Formula; Symmetry; System; Functional; Remark; Cell volume per atom [Å³ per atom]; observed
AgInGa4Te4Se4; P-42m; -; optB88-vdW; -; 29.1; -
Li2Ta2SeS3; P3m1, no. 156; -0.75% strain applied along the [1-100] axis; PET-OMat-S (machine-learned potential); -; 16.4; -
AlSeCl7; P1, no. 1; under 2 GPa pressure; MACE-MPA-0+D3(BJ) (machine-learned potential); -; 24.2; AlSeCl7 (P1) at ambient pressure: volume = 28.02 Å³/atom (diffraction)
CrSe2; Pa-3, no. 205; -; r2SCAN+rVV10; -; 18.8; -
TiIrAg2; P4/mmm, no. 123; -; r²SCAN; -; 15.9; -
Al2S3; Imm2, no. 44; -; r²SCAN; -; 21.8; -
TaMn2Ga; P4/mmm; -; GGA-PBEsol; -; 13.0; -
Ba2HFI2; P-4m2, no. 115; -; vdW-DF2; -; 31.3; -
Te2As2S; R-3m, no. 166; -; LDA; -; 24.5; -
SiGeS2Se2; P1, no. 1; -; PBE0; -; 25.6; -
SrCaAg2Ni2Si4; C222, no. 21; -; MACE-MPA-0 (machine-learned potential); -; 18.0; -
Nb7Ta; I4/mmm, no. 139; -; GGA-PBEsol; -; 17.5; -
WC-type HfS; P-6m2, no. 187; biaxial ε∥ = -1.2%, (11-20) plane; BLYP; -; 17.9; -
Ba2SrNa; Pmmm; -; HSE; doubtful: it relaxed to a cell whose proportions differ from the given one's by over 8%; 58.5; -
CuGa2AsS2; I-4m2, no. 119; -2% strain applied along the [100] axis; PBEsol+D3(BJ); -; 19.3; -
AgIr7; P4/mmm, no. 123; -; optPBE-vdW; -; 15.1; -